First-principles data

[r2SCAN] Ca2ReTcO6 (P2_1/c, no. 14): calculated band gap = 0.91 eV
[HSE06] ZnAl2Se4 (zinc aluminum selenide) (Pm, no. 6): calculated band gap = 2.06 eV; vs experiment: ZnAl2Se4 (I-4): band gap = 3.52 eV (13 K, optical energy gap)
[r2SCAN+rVV10] ZnSn2Cl6 (P21/c): calculated band gap = 3.49 eV
[HSE06] TlBa2NbO6 (Fm-3m, no. 225): calculated band gap = 3.74 eV